Calculated properties

r²SCAN gives tetragonal AlGa₂BN₄ (space group P4̄2m) a mean atomic volume of 9.6 Å³ per atom.

GGA-PBEsol gives rhombohedral AlGa₂In₂As₅ (space group R3m) a mean atomic volume of 24.9 Å³ per atom.

PET-OMAD-S (machine-learned potential) gives cubic InAuHf (space group F4̄3m) a mean atomic volume of 21.7 Å³ per atom.

HSE06 gives orthorhombic ordered Hf₀.₅Ti₀.₅Nb₄ (space group Cmmm) ((010) in-plane biaxial strain of +4.5%) a mean atomic volume of 18.7 Å³ per atom.

r2SCAN+rVV10 gives rhombohedral Si₂Cl (space group R3̄m) a mean atomic volume of 23.1 Å³ per atom.

r²SCAN predicts that marcasite FeTe2 (space group Pnnm) has a mean atomic volume of 21.1 Å³ per atom. In experiments on FeTe2 (Pnnm), the volume is 21.44 Å³/atom (diffraction).

MACE-MPA-0 (machine-learned potential) gives CaFe2SiP (space group I4mm) a mean atomic volume of 14.8 Å³ per atom.

PET-OMat-S (machine-learned potential) gives tetragonal NiPt₂Ta (space group I4̄m2) a mean atomic volume of 14.8 Å³ per atom.

PET-MAD-S 1.6 (machine-learned potential) gives Tl2GeS (space group I-42d) a mean atomic volume of 30.1 Å³ per atom.

HSE06 predicts that In4P2AsSb (space group P3m1) has a mean atomic volume of 28.6 Å³ per atom.

GGA-PBEsol gives MgLaY (space group I4mm) a mean atomic volume of 30.0 Å³ per atom.

r²SCAN predicts that Y4AsP2Se (space group P2/m) (+1.5% biaxial strain in the (001) plane) has a mean atomic volume of 24.0 Å³ per atom.

rVV10 predicts that monoclinic SO₃ (space group P2₁/c) has a mean atomic volume of 13.2 Å³ per atom. As measured, SO3 (P21/c) has a volume of 13.78 Å³/atom (diffraction).

r²SCAN gives rhombohedral PbB₂GeO₆ (space group R3̄) a mean atomic volume of 11.0 Å³ per atom.

TPSS predicts that Cs2MgTiTe4 (space group I-42m) has a mean atomic volume of 39.3 Å³ per atom.

HSE06 gives Ta2Mn2Ir3Rh (space group Fmmm) (remark: doubtful: it relaxed to a cell whose proportions differ from the given one's by over 8%) a mean atomic volume of 15.0 Å³ per atom.

HSE12s gives tetragonal SnGeSeTe (space group P4mm) (remark: doubtful: the cell's symmetry or starting geometry may have kept it from a lower structure) a mean atomic volume of 28.0 Å³ per atom.

GGA-PBEsol gives tetragonal Mo₂WTa₃ (space group P4/mmm) a mean atomic volume of 16.4 Å³ per atom.

GGA-PBEsol predicts that CaMgPt2Al (space group I-4m2) has a mean atomic volume of 19.2 Å³ per atom.

GGA-PBEsol predicts that InGa5Sb6 (space group P3m1) (-3% biaxial strain in the (10-10) plane) has a mean atomic volume of 28.4 Å³ per atom.

r2SCAN+D3(BJ) predicts that tetragonal Cd₂BaSb (space group P4mm) has a mean atomic volume of 32.2 Å³ per atom.

rVV10 gives tetragonal SnAlMg₄ (space group P4/mmm) a mean atomic volume of 25.6 Å³ per atom.

PET-OMat-S (machine-learned potential) predicts that tetragonal ordered Zn₀.₅Hg₀.₅S (space group P4̄m2) has a mean atomic volume of 23.4 Å³ per atom.

r²SCAN gives cubic Fe₄TiTa (space group F4̄3m) (remark: doubtful) a mean atomic volume of 13.3 Å³ per atom.

PET-OMat-S (machine-learned potential) gives tetragonal ZnAu₂Pd (space group P4mm) a mean atomic volume of 16.3 Å³ per atom.

optB88-vdW gives rhombohedral Zn₃Sr₂Ge (space group R3̄m) a mean atomic volume of 22.1 Å³ per atom.

MACE-MPA-0+D3(BJ) (machine-learned potential) gives La5Lu3O12 (space group Pm) a mean atomic volume of 14.2 Å³ per atom.

BLYP gives cubic SnHgMg₂ (space group Fm3̄m) a mean atomic volume of 23.8 Å³ per atom.

r²SCAN predicts that hexagonal SiO₂ (space group P6₃22) has a mean atomic volume of 15.7 Å³ per atom. Experimentally, SiO2 (P3221) has a volume of 12.57 Å³/atom (diffraction).

GGA-PBEsol gives orthorhombic Au₂K (space group Imma) a mean atomic volume of 24.5 Å³ per atom. In experiments on Au2K (P63/mmc), the volume is 22.34 Å³/atom (diffraction).

SOGGA gives rhombohedral CdPb₄STe₄ (space group R3m) a mean atomic volume of 29.9 Å³ per atom.

LDA predicts that hexagonal InHf₂ (space group P6₃/mmc) has a mean atomic volume of 20.3 Å³ per atom.